{"compound": "ZrSSe", "space_group": "No. 8", "method": "PET-OMat-S (machine-learned potential)", "volume per atom [A^3/atom]": 25.3}
{"compound": "RuPt", "space_group": "No. 187", "system": "at 8 GPa", "method": "AM05", "volume per atom [A^3/atom]": 13.8}
{"compound": "Ga₂PAs", "space_group": "No. 31", "method": "r²SCAN", "lattice parameter a [Å]": 3.932, "b [Å]": 7.867, "length of lattice vector c [Å]": 5.548, "density [g/cc]": 4.748, "avg. NN distance rNN [Å]": 2.381, "smallest first-neighbour distance of gallium [Å]": 2.361}
{"compound": "PtNiGe", "space_group": "No. 194", "method": "DFT-LDA", "density of states N(E) averaged over approximately EF ± 0.2 eV [states/eV per atom]": 0.633}
{"compound": "ZrHf₃O₈", "space_group": "No. 10", "system": "on the lattice of ZrTi3O8", "method": "GGA-PBE", "lowest zone-center optical phonon frequency (negative if imaginary) [1/cm]": 59.85}
{"compound": "InBi₃Te₃", "space_group": "No. 160", "method": "GFN1-xTB (tight binding)", "volume per atom [A^3/atom]": 30.4}
{"compound": "PtTe₂", "space_group": "No. 164", "method": "r2SCAN+rVV10", "remark": "without LO-TO splitting", "highest-frequency Γ mode without LO–TO splitting [1/cm]": 169}
{"compound": "Ba₂F₂ClI", "space_group": "No. 99", "system": "+1% uniaxial strain along [110]", "method": "GGA-PBEsol", "lattice parameter a [Å]": 4.427, "length of lattice vector c [Å]": 8.034, "density [g/cc]": 5.010, "avg. NN distance rNN [Å]": 2.868, "smallest first-neighbour distance of iodine [Å]": 3.526, "longest I bond length in the first coordination shell [Å]": 4.504}
{"compound": "LuAlO3", "space_group": "Imma", "method": "r²SCAN", "remark": "doubtful", "reciprocal of the direction-averaged inverse hole effective mass [m_0]": 1.144}
{"compound": "orthorhombic Cu2GeSe3", "space_group": "Imm2", "system": "-0.5% biaxial strain in the (001) plane", "method": "MS2", "density of states N(E) averaged over approximately EF ± 0.2 eV [states/eV per atom]": 0.126}
{"compound": "Bi₂FeAlO₆", "space_group": "No. 146", "system": "+1% uniaxial strain along [0001]", "method": "LDA+U", "magnetization M [μ_B/atom]": 0.50}
{"compound": "HfZr₂CN₂", "space_group": "No. 107", "system": "+1.6% biaxial strain in the (001) plane", "method": "PW91", "density of states N(E) averaged over approximately EF ± 0.2 eV [states/eV per atom]": 0.280, "strain energy [meV/atom]": 11.40, "mean in-plane stress σ∥ (positive = tensile) [GPa]": 8.549}
{"compound": "HgSO₄", "space_group": "No. 31", "method": "GGA-PBE", "remark": "doubtful", "reciprocal of the direction-averaged inverse hole effective mass [m_0]": 1.619}
{"compound": "Cd2SeTe", "space_group": "R3m", "system": "+1.2% biaxial strain in the (0001) plane", "method": "RPBE+SOC", "remark": "doubtful: the gap is so narrow that the bands may be crossed or inverted", "computed energy band gap [eV]": 0.08}
{"compound": "Nb₂O₅", "space_group": "No. 59", "measured": "Nb2O5 (orthorhombic T-phase, Pbam): band gap 3.42 eV (powder, UV-vis spectroscopy)", "method": "DFT-LDA", "computed direct gap Eg,dir [eV]": 2.641}
{"compound": "Pb₃Zr₂S₇", "space_group": "No. 139", "method": "r²SCAN", "remark": "doubtful", "reciprocal of the direction-averaged inverse hole effective mass [m_0]": 0.885}
{"compound": "anti-rutile Ti₂N", "system": "-0.8% biaxial strain in the (001) plane", "measured": "unstrained Ti2N (P42/mnm): volume 12.37 Å³/atom (diffraction)", "method": "GFN1-xTB (tight binding)", "volume per atom [A^3/atom]": 12.2}
{"compound": "MoReS₄", "space_group": "No. 8", "method": "optB88-vdW", "remark": "doubtful: it includes the strain energy of another functional's geometry", "formation energy [eV/atom]": -0.77}
{"compound": "ZrSiS", "space_group": "No. 129", "measured": "bulk modulus 141 GPa (tetragonal PbFCl-type, high-pressure synchrotron XRD)", "method": "MACE-MPA-0 (machine-learned potential)", "bulk modulus [GPa]": 144}
{"compound": "ThAu2Al2", "space_group": "P4/nmm", "system": "+1.5% biaxial strain in the (110) plane", "method": "PET-OMat-S (machine-learned potential)", "volume per atom [A^3/atom]": 20.7}
{"compound": "ZnIn₂SiO₆", "space_group": "No. 187", "method": "r²SCAN", "formation energy [eV/atom]": -1.88}
{"compound": "ZrI₄", "space_group": "No. 13", "method": "HSE", "computed direct gap Eg,dir [eV]": 2.604}
{"compound": "Cd₄Se₃Te", "space_group": "No. 8", "system": "+2.25% shear strain between [010] and [100]", "method": "WC", "CBM effective mass [m_0]": 0.05}
{"compound": "Hf₄SO₇", "space_group": "No. 1", "system": "+2% uniaxial strain along [010]", "method": "GGA-PBE", "reciprocal of the direction-averaged inverse hole effective mass [m_0]": 1.481}
{"compound": "Fe₄CoMn₂Ni", "space_group": "No. 160", "system": "on the lattice of Fe4CoPt2Ni", "method": "DFT-LDA", "avg. NN distance rNN [Å]": 2.466, "average distance from the Mn site to its 14 nearest neighbors [Å]": 2.658}
{"compound": "CdI2-type MgI2", "space_group": "P-3m1", "system": "-1.2% biaxial strain in the (0001) plane", "method": "vdW-DF2", "lowest zone-center optical phonon frequency (negative if imaginary) [1/cm]": 63.17}
{"compound": "α-Bi₂SeO₅", "space_group": "No. 39", "system": "-0.8% biaxial strain in the (001) plane", "measured": "Bi2SeO5 (Aem2): a = 11.425, b = 16.244, c = 5.487 Å (293 K, diffraction, on the paper's own axes)", "method": "PBE+D3(BJ)", "lattice parameter a [Å]": 11.29, "b [Å]": 16.29, "length of lattice vector c [Å]": 5.549, "density [g/cc]": 7.506, "avg. NN distance rNN [Å]": 1.953, "smallest first-neighbour distance of selenium [Å]": 1.710}
{"compound": "Ge₂NbSbTe₅", "space_group": "No. 156", "method": "rev-vdW-DF2", "computed energy band gap [eV]": 0.00}
{"compound": "Cd₃STe₂", "space_group": "No. 156", "method": "GGA-PBE", "bulk modulus [GPa]": 38}
{"compound": "InAl₂N₃", "space_group": "No. 71", "method": "GW (G0W0@PBE)", "computed direct gap Eg,dir [eV]": 3.442}
{"compound": "ZnSnO3", "space_group": "C2/m", "method": "LAK", "CBM effective mass [m_0]": 0.23}
{"compound": "La₂Ag₄TlCd", "space_group": "No. 123", "method": "MACE-MPA-0 (machine-learned potential)", "remark": "without LO-TO splitting", "highest-frequency Γ mode without LO–TO splitting [1/cm]": 117}